First-principles data

At the PET-OMat, harmonic (on a structure that the potential relaxed and DFT didn't) level, ThMnSbN (No. 129) (element: N) shows a frequency of the softest zone-centre optic mode with a machine-learning interatomic potential (negative when imaginary) of 69 cm⁻¹, a maximum phonon frequency at Γ from a machine-learned interatomic potential (no NAC) of 454 cm⁻¹, a MLIP-predicted frequency of the softest cell-doubling mode (negative for an unstable mode) of 36 cm⁻¹, a wavenumber of the largest imaginary mode from a machine-learned force field (written as negative, 0 if absent) of 0 cm⁻¹, a phonon ω_max (MLIP) of 573 cm⁻¹ and a ⟨ωph⟩ (ML potential) of 203 cm⁻¹.

According to r2SCAN+rVV10, CsFeSnS3 (No. 42) has an average volume per atom of 27 Å³ per atom.

According to r²SCAN, YMn6AlGe5 (No. 187) has a magnetization M of 0.0 Bohr magnetons per atom.

According to r²SCAN, Re2NiOs (No. 63) has a modulus of rigidity of 184 GPa and a Young's modulus of elasticity of 474 GPa.

At the r²SCAN level, L12 TiPt3 shows an enthalpy of formation of -0.9 eV/atom.

According to r²SCAN, NaPdIn (P4/nmm) has an average volume per atom of 23 Å³ per atom.

At the HSE level, Ag2BaSiSe4 (No. 121) shows a theoretical minimum direct band gap of 1.93 eV.

At the r2SCAN+rVV10 level, CaBrCl (calcium bromide chloride) (No. 62) shows an average volume per atom of 24 Å³ per atom.

According to r²SCAN, NbNi4Be2Si2 (No. 139) has an average volume per atom of 11 Å³ per atom.

At the r2SCAN+rVV10 level, Tl2Pb3Se4 (P-3m1) shows an average volume per atom of 30 Å³ per atom.

According to GGA-PBE, Co3Pt (No. 139) has a μ0H_a (PBE) of -2.0 T, a dimensionless magnetic hardness κ from DFT-PBE of 0.00, a PBE-calculated bound on the magnetic energy product BH of 0 kJ/m³ and a μ_0M (PBE) of 1.34 T.

At the GGA-PBE level, Os2Be (No. 139) shows an average volume per atom of 12 Å³ per atom.

According to r²SCAN, GdSc2B6 (No. 191) has a D_calc of 5.33 g/cm^3, a cohesive energy (E_coh) of 6.24 eV/atom and a DOS at EF of 0.28 per eV per atom.

At the HSE level, Sr3Sc2O5Cl2 (I4/mmm) shows a theoretical minimum direct band gap of 6.09 eV, a D_calc of 4.18 g/cm^3 and an energy above the convex hull of competing phases of 0 meV per atom.

According to HSE, AgNdSe2 (P-421m) (remark: 4f levels left out) has a theoretical VBM–CBM gap of 1.8 eV.

At the r²SCAN level, Li3BN2 (C2/m) shows a D_calc of 1.79 g/cm^3, an energy above the convex hull of competing phases of 19 meV per atom and a cohesive energy (E_coh) of 4.36 eV/atom. Experimentally, Li3BN2 (α, tetragonal, P42212) has a density of 1.747 g/cm³ (calculated from X-ray cell).

According to r²SCAN, Pd2BeSi (No. 4) has a D_calc of 8.21 g/cm^3, an energy above the convex hull of competing phases of 13 meV per atom, a cohesive energy (E_coh) of 4.71 eV/atom and a DOS at EF of 0.21 per eV per atom.

At the r²SCAN level, beta-manganese pyrovanadate shows a highest magnetic moment on any atom of 3.98 Bohr magnetons, a saturation magnetization of 0.00 T and an E(lowest non-FM order) − E(FM) of -3 meV per magnetic atom. Measurements on Mn2V2O7 (alpha, triclinic, P-1) find an ordered moment of 5.19 μB (single crystal, for Mn, 4 K, single-crystal neutron diffraction refinement).

At the r²SCAN level, Ni2CuGa4 (No. 123) shows a D_calc of 8.15 g/cm^3, an energy above the convex hull of competing phases of 107 meV per atom, a cohesive energy (E_coh) of 3.74 eV/atom and a DOS at EF of 0.32 per eV per atom.

According to GGA-PBE, LaAu2 (No. 191) has an average volume per atom of 25 Å³ per atom.

According to HSE, LiMnPO4 (lithium manganese phosphate) (No. 33) has a magnetization M of 0.0 Bohr magnetons per atom.

According to r²SCAN, CuMn2Cr2O8 (Imm2) (remark: the magnetic order is undecided) has a magnetization M of 0.8 Bohr magnetons per atom.

According to r²SCAN, TaOs6Ir3 (No. 160) has a D_calc of 21.95 g/cm^3, an energy above the convex hull of competing phases of 68 meV per atom, a cohesive energy (E_coh) of 8.04 eV/atom and a DOS at EF of 0.38 per eV per atom.

At the GGA-PBE level, CsFeHgAs (No. 129) shows a highest magnetic moment on any atom of 2.20 Bohr magnetons, a saturation magnetization of 0.00 T, a Fermi-level spin polarization magnitude of 0.0 % and an E(lowest non-FM order) − E(FM) of -101 meV per magnetic atom.